Computed values

orthorhombic Co₃PdSi₈ (space group No. 65) | DFT (PBEsol) | density of states within about 0.4 eV of the Fermi level 0.279 states/eV per atom
cubic double perovskite strontium magnesium tungstate, P = 2 GPa | DFT (PBE) | volume 12.6 Å³ per atom
orthorhombic NbVN₂ (space group No. 51), under biaxial strain of +0.5% in the (010) plane | DFT (PBE) | lattice constant a 5.405 Å | lattice constant b 2.891 Å | lattice constant c 5.031 Å | density 7.261 g/cm³ | mean distance to the nearest neighbour 2.144 Å | shortest distance from N to its first shell of neighbours 2.138 Å
Ga2InP2As (space group Imm2) | PET-OMat-S (machine-learned potential) | bulk modulus 64 GPa
simple cubic germanium | DFT (PBE) | elastic constant C44 12.41 GPa | Poisson's ratio (Hill average) 0.343 | longitudinal speed of sound in a polycrystal 4.055 km/s | transverse speed of sound in a polycrystal 1.984 km/s | elastic Debye temperature 244.6 K [measured: Ge (Fd-3m): Poisson's ratio = 0.207 (isotropic average of measured elastic constants), longitudinal speed of sound = 5.41 km/s, transverse speed of sound = 3.18 km/s (298 K, quasi-isotropic); Ge (diamond, Fd-3m): Debye temperature = 370 K]
orthorhombic CdZn₃STe₃ (space group No. 25) | PET-MAD-S 1.6 (machine-learned potential) (remark: without LO-TO splitting) | highest zone-center phonon frequency 270 cm⁻¹
δ-tungsten mononitride (space group No. 187), at the lattice parameters of WC | PET-OMat-S (machine-learned potential) | shear modulus (Hill average) 117.6 GPa | Young's modulus (Hill average) 315.5 GPa | elastic constant C11 525.9 GPa | elastic constant C12 176.2 GPa | elastic constant C13 259.1 GPa | elastic constant C33 566.5 GPa [measured: unstrained WN (phase not stated): Young's modulus = 390 GPa (single crystal)]
HfGeO4 (space group P-4m2), at 8 GPa | DFT (PBE) | lattice constant a 3.421 Å | lattice constant c 5.332 Å | density 8.384 g/cm³ | mean distance to the nearest neighbour 1.945 Å | shortest distance from Ge to its first shell of neighbours 1.915 Å | longest distance from Ge to its first shell of neighbours 1.915 Å
orthorhombic HfZrW₂Mo₂ (space group No. 44), under biaxial strain of +2.25% in the (001) plane | DFT (PBEsol) | lattice constant a 5.424 Å | lattice constant b 5.475 Å | lattice constant c 7.353 Å | density 12.61 g/cm³ | mean distance to the nearest neighbour 2.799 Å | shortest distance from Zr to its first shell of neighbours 3.072 Å
3C-carborundum (space group No. 216), -3% equibiaxial strain in (001), other strain components zero | SCAN | lowest optical phonon at the zone centre (negative if imaginary) 838.5 cm⁻¹
trigonal HfZrGeO₆ (space group No. 156) | CHGNet 0.3.0 (machine-learned potential) | bulk modulus 243 GPa
WSSe, sheet | DFT (PBE) | lattice constant a 3.251 Å | mean distance to the nearest neighbour 2.465 Å | height between the outermost atoms 3.252 Å
orthorhombic Ti₃Cu₂Ag (space group No. 59) | MACE-MPA-0 (machine-learned potential) | lowest optical phonon at the zone centre (negative if imaginary) 82.09 cm⁻¹
orthorhombic CaPrCrO₄ (space group No. 36) | PBE+U (remark: 4f levels left out) | calculated gap between filled and empty bands at the mesh's k-points, which can be wider than the band gap (0 if under 0.1 eV) 3.28 eV
trigonal GeZn₅O₆ (space group No. 156) | HSE06@PBE | calculated band gap 1.31 eV
GaAlO3 (space group R-3), -0.75% biaxial strain in the (0001) plane | DFT (PBE) | calculated band gap 3.86 eV [measured: GaAlO3 (alloy, R-3c): band gap = 6.45 eV (film, XPS energy-loss onset)]